According to HSE06, ZnSnO₂ in P2₁/c, No. 14 has a calculated band gap of 3.27 eV.
According to HSE06, Ag₃Ge₅As₂P₄ in I4̄2m, No. 121 has a calculated band gap of 0.91 eV.
At the r2SCAN level, NiAl₄ in Imma, No. 74 shows a calculated band gap of 0.00 eV.
According to r2SCAN+U, CuWO4 in P-1 has a calculated band gap of 2.23 eV. Experimentally, CuWO4 (phase not stated) has a band gap of 2.3 eV (approximate, n-type).
According to r2SCAN, beryllium silicate (Be₂SiO₄) in Pnma, No. 62 has a calculated band gap of 6.95 eV. When Be2SiO4 (R-3) is measured, the band gap is 8.5 eV (single crystal, 300 K, estimate from VUV reflection and luminescence excitation spectra).
According to r2SCAN+rVV10, RhSiSe in Pbca has a calculated band gap of 0.73 eV.
At the HSE06 level, Th₄TiGe₄MoN₁₄ in P4̄, No. 81 shows a calculated band gap of 3.01 eV.
At the HSE06 level, apatite-type Pb₃Y₂Si₃O₁₂ shows a calculated band gap of 3.99 eV.
At the r2SCAN level, Cs6TlGaSb4 in P21/m shows a calculated band gap of 0.85 eV.
According to r2SCAN+rVV10, 4H-gallium arsenide has a calculated band gap of 1.04 eV. In the lab, GaAs (phase not stated) shows a band gap of 1.43 eV (near room temperature).
According to HSE06, AgBi₅S₈ in C2/m, No. 12 has a calculated band gap of 0.81 eV.
According to HSE06, TlPbF3 in Pnma has a calculated band gap of 3.78 eV.
At the HSE06 level, Cu₂CdSiS₄ in Pmc2₁, No. 26 shows a calculated band gap of 2.32 eV. Experimentally, Cu2CdSiS4 (wurtz-stannite, Pmn21) has a band gap of 2.45 eV (300 K, indirect).
According to HSE06, KTlRe2O8 in Pmn21 has a calculated band gap of 4.98 eV.
According to G0W0 with spin-orbit coupling, HgCd₂BeTe₄ in Pmn2₁, No. 31 has a calculated band gap of 1.59 eV.
At the r2SCAN level, AlNbO₃ in C2/m, No. 12 shows a calculated band gap of 0.66 eV.